{"formula": "LaNi4Zn", "sg": "P-6m2, no. 187", "xc": "r²SCAN", "electronic DOS in a window of about ±0.2 eV centered on the Fermi energy [states/eV per atom]": 0.686}
{"formula": "Al2PAs", "sg": "R3m, no. 160", "xc": "rSCAN", "average volume per atom [A^3/atom]": 21.7}
{"formula": "Ta2W3MoC6", "sg": "Cm", "xc": "WC", "calculated energy band gap [eV]": 0.00}
{"formula": "Ti3Ta2Nb3C4", "sg": "P3m1, no. 156", "case": "ε_biax = +2.4% in the (0001) plane", "xc": "r²SCAN", "average volume per atom [A^3/atom]": 14.2}
{"formula": "WMo7N8", "sg": "P3m1, no. 156", "case": "ε_biax = -4.5% in the (0001) plane", "xc": "AM05", "electronic DOS in a window of about ±0.4 eV centered on the Fermi energy [states/eV per atom]": 0.505}
{"formula": "Si6C4SnGe", "sg": "P1, no. 1", "case": "ε_biax = +0.5% in the (001) plane", "xc": "PET-OMat-S (machine-learned potential)", "elastic strain energy [meV per atom]": 0.531, "mean in-plane stress (negative in compression) [GPa]": 1.266}
{"formula": "EuGe2-type BaSi2", "case": "+4.5% [11-20]/[0001] shear strain", "measured": "BaSi2 (orthorhombic, Pnma): highest zone-centre phonon 486 cm⁻¹ (film, Raman microscopy)", "xc": "PBE+D3", "remark": "without LO-TO splitting", "maximum zone-center phonon frequency (no LO-TO splitting) [1/cm]": 411}
{"formula": "NaLiCl2", "sg": "P4/mmm", "case": "-3% biaxial strain in the (001) plane", "xc": "PBE", "remark": "without LO-TO splitting", "maximum zone-center phonon frequency (no LO-TO splitting) [1/cm]": 257}